LC-ωPBE predicts that Lu3GaC2F4 [Cm] has a calculated band gap of 6.82 eV.
PET-OMat-S (machine-learned potential) gives B4PAs2Sb [Pmm2] (+1% biaxial strain in the (100) plane) a mean lattice thermal conductivity at 300 K of 165.8 W/(m K) and a mean lattice thermal conductivity at 300 K with a single isotope of each element of 190.6 W/(m K).
HSEsol predicts that KN3 [R-3m] (remark: without LO-TO splitting) has a highest zone-center phonon of 2294 cm⁻¹. In experiments on KN3 (I4/mcm), the highest zone-centre phonon is 2030 cm⁻¹ (powder, IR spectroscopy).
DFT (LDA) gives In3Ge [I4/mmm] a mean Fermi velocity of 11.01 10⁵ m/s.
DFT-PBEsol predicts that InCuTi4C2 [P-6m2, No. 187] has a formation energy of -0.59 eV per atom.
rev-vdW-DF2 gives IrHf3Zr2 [R-3m, No. 166] a density of states within about 0.2 eV of the Fermi level of 1.011 states/eV per atom.
HSE06+D3(BJ) predicts that InSbSe3 [Cm, No. 8] has a calculated band gap of 0.71 eV. In experiments on InSbSe3 (α, orthorhombic), the band gap is 1.1 eV.
DFT-HSE06 gives CdMgS2 [P4/mmm, No. 123] a lowest optical phonon at the zone centre (negative if imaginary) of 82.74 cm⁻¹.
DFT-PBEsol gives Na2SrSnBr6 [R3] (on the lattice of Na2CaSnBr6) a lowest optical phonon at the zone centre (negative if imaginary) of 39.10 cm⁻¹, a mean electronic relative permittivity of 3.732, a long-wavelength refractive index (mean over directions) of 1.932 and a birefringence (extraordinary less ordinary index) of -0.007.
mBEEF predicts that Au4Ti [I4/m, No. 87] (+1.6% biaxial strain in the (110) plane) (remark: doubtful: the average over energy may be far from the value at the Fermi level itself, and can even change the other way) has a density of states within about 0.2 eV of the Fermi level of 0.585 states/eV per atom.
DFT-r2SCAN gives Nb2Cu3O8 [P-1, No. 2] (remark: not the ground state; doubtful: two programs disagree under PBEsol) a magnetic moment of 0.23 μB per atom.
r²SCAN+SOC gives Zn2CuY3 [P-3m1, No. 164] a volume of 22.0 Å³ per atom.
r²SCAN+rVV10 predicts that Ti3STe5 [P3m1, No. 156] (on the lattice of Zr3STe5) has a lowest optical phonon at the zone centre (negative if imaginary) of 14.71 cm⁻¹.
DFT-r2SCAN predicts that SnSrK2S4 [I-42m, No. 121] (-4.5% biaxial strain in the (001) plane, other dimensions held) has a static dielectric constant of 8.7.
DFT-HSE06 predicts that RbBrF2 [R-3m, No. 166] (-1.5% biaxial strain in the (0001) plane) has a volume of 27.5 Å³ per atom.
r²SCAN+rVV10 gives Ga12Ru3Fe [Amm2, No. 38] a volume of 16.9 Å³ per atom.
PET-OMat-S (machine-learned potential) predicts that Ni2IrNb3 [P4/mmm, No. 123] (on the lattice of Nb3IrPt2) (remark: without LO-TO splitting) has a highest zone-center phonon of 167 cm⁻¹.
MACE-MPA-0 (machine-learned potential) predicts that SrNiP [P-6m2] has a formation energy of -0.86 eV per atom.
DFT-r2SCAN predicts that ReFePd [P3m1] (remark: not the ground state; doubtful) has an elastic constant C13 of 130.7 GPa, an elastic constant C33 of 478.8 GPa, an elastic constant C44 of 93.83 GPa, a Poisson's ratio (Hill average) of 0.306, a longitudinal speed of sound in a polycrystal of 5.486 km/s and a transverse speed of sound in a polycrystal of 2.899 km/s.
DFT-r2SCAN predicts that AuKCsP [P21/m, No. 11] (at 1 GPa) has a calculated band gap of 1.01 eV.
PET-MAD-S 1.6 (machine-learned potential) gives InPt2TiSr [I-4m2, No. 119] a lowest optical phonon at the zone centre (negative if imaginary) of 79.80 cm⁻¹.
MS-PBEl predicts that GaRh2V [Fm-3m, No. 225] has a magnetic moment of 0.48 μB per atom.
rVV10 predicts that tetradymite-type Bi2Te2Se [R-3m] (+3.6% shear strain between [11-20] and [1-100]) (remark: doubtful: the gap is so narrow that the bands may be crossed or inverted) has a calculated band gap of 0.02 eV. In experiments on unstrained Bi2Te2Se (R-3m), the band gap is 0.29 eV (maximum of Bi2Te3-Bi2Se3 alloy series, near this composition).
HSE03 gives InCuPdHf [F-43m, No. 216] (+1.5% biaxial strain in the (110) plane) a density of states within about 0.2 eV of the Fermi level of 0.319 states/eV per atom, a mean Fermi velocity of 5.871 10⁵ m/s, an energy relative to the unstrained cell of 5.444 meV/atom and a mean in-plane stress, positive in tension of 3.335 GPa.
SevenNet-0 (machine-learned potential) gives ScMo5 [C2/m] (+0.75% biaxial strain in the (001) plane) a lowest optical phonon at the zone centre (negative if imaginary) of 51.46 cm⁻¹.
DFT-PBEsol predicts that Ga2SSe2 [Imm2, No. 44] has a shear modulus (Hill average) of 21.35 GPa, a Young's modulus (Hill average) of 52.59 GPa, a Poisson's ratio (Hill average) of 0.232, a longitudinal speed of sound in a polycrystal of 3.621 km/s and a transverse speed of sound in a polycrystal of 2.139 km/s.
DFT-PBEsol predicts that Mg4Na2Cs2Sb3As [I4mm, No. 107] (remark: doubtful) has a mean electronic relative permittivity of 8.235 and a long-wavelength refractive index (mean over directions) of 2.870.
DFT-PBEsol predicts that Ga3Sb2As [P-1, No. 2] has a formation energy of -0.09 eV per atom.
DFT (LDA) predicts that zincite (ZnO) (+1.6% biaxial strain in the (10-10) plane) has an energy relative to the unstrained cell of 3.510 meV/atom and a mean in-plane stress, positive in tension of 3.282 GPa.
DFT-HSE06 gives V2RuTiN4 [P3m1, No. 156] a calculated band gap of 0.00 eV.
DFT-PBEsol gives ScGeSb [P4/nmm, No. 129] a phonon-limited resistivity at 300 K of 29.4 μΩ cm.
DFT (LDA) gives Hf2SnPtSe8 [P3m1] (remark: doubtful: it includes the strain energy of another functional's geometry) a formation energy of -0.85 eV per atom.